Computed values

SCAN gives dolomite-type BaB$_2$TiO$_6$ (R-3) a calculated lowest direct bandgap of 2.990 eV.
HSE06@PBE predicts that tetragonal ordered Mg$_{0.5}$Cd$_{0.25}$Zn$_{0.25}$O (P4/mmm) (-1% uniaxial strain along [110]) has a calculated lowest direct bandgap of 3.584 eV.
In the lab, AlP (F-43m) shows a smallest direct gap of 3.62 eV (zincblende, 298 K). GW (G₀W₀@PBE) gives zinc blende AlP (F-43m) a calculated lowest direct bandgap of 4.327 eV.
DFT-r2SCAN predicts that zinc blende MnN has a calculated lowest direct bandgap of 0.554 eV.
HSE06@PBE predicts that orthorhombic BaCl$_2$ (Pnma) (-3.6% biaxial strain in the (001) plane) has a calculated lowest direct bandgap of 6.007 eV.
When BP (F-43m) is measured, the smallest direct gap is 4.25 eV (film, photo- and electroreflectance). LDA (VWN) gives wurtzite BP (P63mc) a calculated lowest direct bandgap of 2.722 eV.
HSEsol gives a sheet of MoSSe a calculated lowest direct bandgap of 2.111 eV.
HSEsol predicts that tetragonal Sc$_2$O$_2$Se (I4/mmm) (at 3 GPa) has a calculated lowest direct bandgap of 3.158 eV.
PBE0@PBE predicts that rhombohedral Sb$_2$Se$_2$Te (R-3m) (+3% biaxial strain in the (0001) plane, other dimensions held) has a calculated lowest direct bandgap of 1.020 eV.
PW91 predicts that a 2D sheet of SnBiSbSe$_4$ has a calculated lowest direct bandgap of 0.877 eV.
In experiments on Cd0.5Zn0.5S0.5Se0.5 (wurtzite, P63mc), the band gap is 2.43 eV (film, 300 K, optical transmission). HSE06@PBE gives trigonal ordered Cd$_{0.5}$Zn$_{0.5}$S$_{0.5}$Se$_{0.5}$ (P3m1) (-1% biaxial strain in the (0001) plane) a calculated lowest direct bandgap of 1.343 eV.
GW (G₀W₀@PBE) gives monoclinic InAlS$_3$ (Cm) (-3% uniaxial strain along [010], other dimensions held) a calculated lowest direct bandgap of 2.632 eV.